* Ac$_2$OH$_4$ (R-3m, no. 166): r²SCAN elastic stiffness c13 34.65 GPa, elastic stiffness c33 130.3 GPa, elastic stiffness c44 31.77 GPa, polycrystalline Poisson's ratio ν (Hill average) 0.319, longitudinal sound speed in the polycrystalline material 3.935 km s⁻¹, aggregate shear-wave velocity V$_S$ 2.030 km s⁻¹
* PbGeSeO$_6$ (P312, no. 149), +1.5% strain along [0001], no Poisson relaxation: r²SCAN E$_{strained}$ − E$_{unstrained}$ 0.983 meV/atom, uniaxial stress σ (positive in tension) 2.157 GPa
* In$_2$ScB$_2$N$_5$ (R3m, no. 160), cell parameters taken from In$_2$GaB$_2$N$_5$: LAK (remark: doubtful) harmonic average of the effective mass of holes over crystal directions 0.690 m0
* simple cubic arsenic: r2SCAN+D3(BJ) density 6.433 g/cm^3, mean NN distance 2.684 angstrom, lattice parameter a 2.684 angstrom, first-shell ⟨d⟩ at the As site 2.684 angstrom [lab value: As (grey, trigonal, R-3m): density 5.73 g/cm³ (298 K)]
* Ba$_2$AgLiTe$_2$F$_2$ (P-4m2, no. 115): PBEsol mean atomic volume 23.8 Å³/atom
* Sc$_2$CoAs (Amm2, no. 38), (010) plane strained biaxially by +2.4%: MACE-MPA-0 (machine-learned potential) mean atomic volume 17.9 Å³/atom
* MgSc$_2$Ni (P4/mmm, no. 123): PBEsol lowest zone-center optical phonon frequency (negative if imaginary) 136.9 cm-1
* AsNO (I2$_1$2$_1$2$_1$, no. 24), cell parameters taken from PNO: r²SCAN aggregate shear-wave velocity V$_S$ 2.369 km s⁻¹, θ$_D$ from the mean sound velocity 342.8 K
* Ca$_3$WO$_6$ (tricalcium tungstate) (P2$_1$/c, no. 14): PET-MAD-S 1.6 (machine-learned potential) mean atomic volume 12.8 Å³/atom [lab value: volume 12.91 Å³/atom (diffraction)]
* BaV$_3$O$_8$ (C2/m, no. 12), (001) plane strained biaxially by -1%: HSE06 highest spin moment of any atom 0.934 μ_B
* AuCoO$_2$ (P6$_3$/mmc, no. 194), uniaxially strained by -0.75% along [0001]: LDA (remark: doubtful: the gap is so narrow that the bands may be crossed or inverted) theoretical minimum direct band gap 0.576 eV
* Sr$_2$Pt$_6$Si (C2/m, no. 12), uniaxially strained by -1.5% along [100]: MACE-MPA-0 (machine-learned potential) mean atomic volume 18.9 Å³/atom
* C$_{10}$H$_4$N$_4$S$_4$ (P2$_1$/c, no. 14): r2SCAN+D3(BJ) effective mass of electrons 3.11 m0
* rock-salt GaP (Fm-3m): HSE06 density of states N(E) averaged over approximately E$_F$ ± 0.2 eV 0.432 states/eV per atom, average electron speed at the Fermi level 9.580 10⁵ m/s
* BaTiRuO$_6$ (P-31m, no. 162), at 3 GPa: LDA density of states N(E) averaged over approximately E$_F$ ± 0.4 eV 0.740 states/eV per atom
* Cs2FeF6 (P-3m1), spins ferromagnetic: AM05 (remark: doubtful: it includes the strain energy of another functional's geometry) ΔE$_f$ -2.37 eV atom⁻¹
* Cd$_3$MnS$_3$Se (Amm2, no. 38), (001) plane strained biaxially by -1%: MS1 highest spin moment of any atom 4.414 μ_B
* InAl$_3$Sb$_2$As$_2$ (R3m, no. 160): PBEsol mean atomic volume 27.2 Å³/atom
* Ga2Te5 (I4/m), +2% uniaxial strain along [100]: evGW0@r2SCAN theoretical minimum direct band gap 1.960 eV [lab value: Ga2Te5 (I4/m): smallest direct gap 1.36 eV (film, optical absorption corrected for scattering)]
* Mn$_2$Pt$_2$PdNi (P4mm, no. 99): LDA (remark: doubtful: it relaxed to a cell whose proportions differ from the given one's by over 8%) mean atomic volume 12.6 Å³/atom
* ZnAc$_2$O$_4$ (I4/mmm, no. 139), (001) plane strained biaxially by +0.5%: r²SCAN theoretical band-gap energy 1.35 eV
* Cs$_2$BaZn$_2$Se$_4$ (C2/m, no. 12): PBEsol lattice parameter a 16.86 angstrom, lattice parameter b 4.293 angstrom, cell length c 8.612 angstrom, density 4.889 g/cm^3, mean NN distance 2.764 angstrom, interaxial angle β in the conventional cell 112.2 degrees
* Fe$_2$Pd$_5$ (C2/c, no. 15), uniaxially strained by -0.8% along [010]: EAM (force field) mean atomic volume 14.0 Å³/atom
* Pt2Mo-type VNi2 (Immm), +1.2% biaxial strain in the (001) plane: HISS theoretical band-gap energy 0.00 eV